Calculations on orthorhombic BiScO4 (space group Cmmm) with DFT-r2SCAN (remark: without LO-TO splitting) yield a top optical phonon of 690 cm⁻¹.
Calculations on triclinic Lu4Zr3O12 (space group P-1) with DFT-r2SCAN (remark: without LO-TO splitting) yield a top optical phonon of 724 cm⁻¹.
Calculations on weberite Pb2Sb2O7 (space group Ima2) with DFT-r2SCAN (remark: without LO-TO splitting) yield a top optical phonon of 757 cm⁻¹.
Calculations on tetragonal BaSiAs2 (space group I-42d) with r2SCAN+rVV10 (remark: without LO-TO splitting) yield a top optical phonon of 387 cm⁻¹.
Calculations on trigonal BaInMoF6 (space group P-3) with r2SCAN+U (remark: has imaginary modes; without LO-TO splitting) yield a top optical phonon of 499 cm⁻¹.
Calculations on monoclinic Nb2Si2O8(SO4) (space group Cc) with DFT-r2SCAN (remark: without LO-TO splitting) yield a top optical phonon of 1253 cm⁻¹.
With r2SCAN+U, we obtain for monoclinic KFe2Mo2O10H3 (space group C2/m) (remark: has imaginary modes; without LO-TO splitting) a top optical phonon of 3561 cm⁻¹.
Calculations on Ba4P2O (space group Cmce) with r2SCAN+rVV10 (remark: has imaginary modes; without LO-TO splitting) yield a top optical phonon of 397 cm⁻¹.
Calculations on cubic RbSm3F10 (space group Fm-3m) with DFT-r2SCAN (remark: without LO-TO splitting) yield a top optical phonon of 490 cm⁻¹.
With r2SCAN+rVV10, we obtain for rhombohedral CuAlP2S6 (space group R3) (remark: without LO-TO splitting) a top optical phonon of 575 cm⁻¹.
Calculations on AgNiF5 (space group C2/c) with r2SCAN+U (remark: without LO-TO splitting) yield a top optical phonon of 590 cm⁻¹.
With DFT-r2SCAN, we obtain for rhombohedral La6IrO12 (space group R-3) (remark: without LO-TO splitting) a top optical phonon of 673 cm⁻¹.
With r2SCAN+rVV10, we obtain for rhombohedral Fe(H2PO2)3 (space group R-3) (remark: without LO-TO splitting) a top optical phonon of 2508 cm⁻¹.
With r2SCAN+rVV10, we obtain for rhombohedral ordered BaSe0.5S0.5 (space group R-3m) (remark: without LO-TO splitting) a top optical phonon of 194 cm⁻¹.
With r2SCAN+rVV10, we obtain for rhombohedral BiInS2 (space group R-3m) (remark: without LO-TO splitting) a top optical phonon of 212 cm⁻¹.
With DFT-r2SCAN, we obtain for rhombohedral Hf5Al2C3 (space group R-3m) (remark: without LO-TO splitting) a top optical phonon of 625 cm⁻¹.
Calculations on AlGeSe (space group R-3m) with r2SCAN+rVV10 (remark: without LO-TO splitting) yield a top optical phonon of 417 cm⁻¹.
Calculations on rhombohedral Al3CrS6 (space group R3) with DFT-r2SCAN (remark: without LO-TO splitting) yield a top optical phonon of 415 cm⁻¹.
Calculations on LiCuF4 (space group P21/c) with DFT-r2SCAN (remark: without LO-TO splitting) yield a top optical phonon of 646 cm⁻¹.
With DFT-r2SCAN, we obtain for Sr2GeAsN (space group P21/m) (remark: without LO-TO splitting) a top optical phonon of 661 cm⁻¹.
Calculations on thenardite (Na2SO4) (space group Fddd) with DFT-r2SCAN (remark: without LO-TO splitting) yield a top optical phonon of 1150 cm⁻¹. Measurements on Na2SO4 (Fddd) find a highest zone-centre phonon of 1154 cm⁻¹ (thenardite, Raman spectroscopy).
With DFT-r2SCAN, we obtain for SrHfSiO5 (space group C2/c) (remark: without LO-TO splitting) a top optical phonon of 965 cm⁻¹.
With r2SCAN+U, we obtain for Co3O2(BO3) ludwigite (remark: without LO-TO splitting) a top optical phonon of 1347 cm⁻¹.
Calculations on Ba2MnHfO6 (space group Fm-3m) with r2SCAN+U (remark: without LO-TO splitting) yield a top optical phonon of 748 cm⁻¹.
Calculations on triclinic KAsO3 (space group P-1) with DFT-r2SCAN (remark: without LO-TO splitting) yield a top optical phonon of 961 cm⁻¹.
With DFT-r2SCAN, we obtain for tetragonal Na6CeO5 (space group I4mm) (remark: without LO-TO splitting) a top optical phonon of 595 cm⁻¹.
With DFT-r2SCAN, we obtain for BaCuF5 (space group Immm) (remark: without LO-TO splitting) a top optical phonon of 653 cm⁻¹.
With DFT-r2SCAN, we obtain for LiSmP4O12 (space group C2/c) (remark: without LO-TO splitting) a top optical phonon of 1319 cm⁻¹.
Calculations on CsHgAsS3 (space group P21/c) with r2SCAN+rVV10 (remark: without LO-TO splitting) yield a top optical phonon of 391 cm⁻¹.
With DFT-r2SCAN, we obtain for monoclinic BaCl2·2H2O (space group P21/c) (remark: without LO-TO splitting) a top optical phonon of 3652 cm⁻¹.
Calculations on orthorhombic Na2HoMoO4(PO4) (space group Ibca) with DFT-r2SCAN (remark: without LO-TO splitting) yield a top optical phonon of 1150 cm⁻¹.
With r2SCAN+rVV10, we obtain for Tl3PS4 (space group Pnma) (remark: without LO-TO splitting) a top optical phonon of 545 cm⁻¹.